Calculated properties

r²SCAN+rVV10 predicts that hexagonal KZnP (P6₃/mmc) has a total magnetic moment per atom of 0.00 μ_B/atom.
r²SCANh gives monoclinic HgSO₄ (C2/c) an atomic volume of 13.6 Å³ per atom. Experiment gives HgSO4 (Pmn21) a volume of 12.65 Å³/atom (diffraction).
r²SCAN+rVV10 predicts that KInP (C2/m) has a rigidity modulus of 23.1 GPa and a Young's modulus of 56.6 GPa.
DFT (PBE) gives hexagonal Ti₅Ga₄ (P6₃/mcm) an E_f of -0.44 eV per atom.